DFT results

Formula & Space group & System & Method & Volume per atom [A^3/atom] & lab value \\
\hline
gallium arsenide & P6$_{3}$/mmc & - & DFT-PBEsol & 18.8 & GaAs (F-43m): volume = 22.59 Å³/atom (diffraction) \\
Mg3PtCu2 & P4/mmm & - & MACE-MPA-0 (machine-learned potential) & 15.7 & - \\
ordered Hf$_{0.5}$Ti$_{1.5}$Ge & I4mm & - & DFT (LDA) & 16.1 & - \\
Ca$_{2}$Pd$_{3}$Zn & R$\bar{3}$m & - & DFT (LDA) & 17.6 & - \\
SnPbGe7Si & Cm & - & DFT-PBEsol & 25.2 & - \\
ordered LaAl$_{0.25}$Ga$_{0.75}$ & Cm & - & DFT (r2SCAN) & 28.5 & - \\
InGa2AlAs4 & R3m & - & vdW-DF & 26.8 & - \\
K$_{4}$BeP$_{2}$ & R$\bar{3}$m & - & DFT-PBEsol & 31.0 & volume = 32.36 Å³/atom (diffraction) \\
Nb$_{2}$MoPt & Immm & - & hybrid DFT (HSE06) & 16.5 & - \\
Sr$_{2}$ZrPdO$_{6}$ & Fm$\bar{3}$m & - & MACE-MPA-0+D3(BJ) (machine-learned potential) & 13.3 & - \\
PdAl & P2$_{1}$3 & +2% isotropic strain within the (001) plane & hybrid DFT (HSE06) & 14.7 & - \\
HgGeS & P3m1 & -1.2% biaxial strain in the (0001) plane & r²SCAN+rVV10 & 24.7 & - \\